## orthorhombic NaAlF4 [No. 63]
r2SCAN results
remark: without LO-TO splitting
top optical phonon: 689 cm⁻¹

## monoclinic TlLuZrF10 [No. 4]
r2SCAN results
remark: without LO-TO splitting
top optical phonon: 603 cm⁻¹

## monoclinic CaLuO(BO3) [No. 11]
r2SCAN results
remark: without LO-TO splitting
top optical phonon: 1388 cm⁻¹

## CsBr3 [R-3m]
r2SCAN results
remark: without LO-TO splitting
top optical phonon: 169 cm⁻¹

## HgPt4S5 [C2/c]
r2SCAN+rVV10 results
remark: without LO-TO splitting
top optical phonon: 462 cm⁻¹

## rhombohedral TlPbCl3 [No. 161]
r2SCAN+rVV10 results
remark: without LO-TO splitting
top optical phonon: 247 cm⁻¹

## B-Ta2O5 [C2/c]
HSE06 results
remark: without LO-TO splitting
top optical phonon: 976 cm⁻¹

## tetragonal Na3Li5Si2O8 [No. 80]
r2SCAN results
remark: without LO-TO splitting
top optical phonon: 988 cm⁻¹

## hexagonal Rb6HgS4 [No. 186]
r2SCAN+rVV10 results
remark: without LO-TO splitting
top optical phonon: 250 cm⁻¹

## rhombohedral ErScO3 [No. 148]
r2SCAN results
remark: without LO-TO splitting
top optical phonon: 632 cm⁻¹

## monoclinic RbTa(PO4)2 [No. 12]
r2SCAN+rVV10 results
remark: without LO-TO splitting
top optical phonon: 1296 cm⁻¹

## monoclinic NaLi2TlCl6 [No. 12]
r2SCAN+rVV10 results
remark: without LO-TO splitting
top optical phonon: 314 cm⁻¹

## Al2O3 [Cmc21]
r2SCAN results
remark: without LO-TO splitting
top optical phonon: 921 cm⁻¹
experimental value: Al2O3 (corundum, R-3c): highest zone-centre phonon = 751 cm⁻¹ (ceramic, Raman backscattering)

## trigonal SrNb2O6 [No. 147]
HSE06 results
remark: without LO-TO splitting
top optical phonon: 798 cm⁻¹

## LiAl2Se3I [Cm]
r2SCAN+rVV10 results
remark: without LO-TO splitting
top optical phonon: 403 cm⁻¹

## tetragonal Sr2AuTaO6 [No. 87]
r2SCAN results
remark: without LO-TO splitting
top optical phonon: 843 cm⁻¹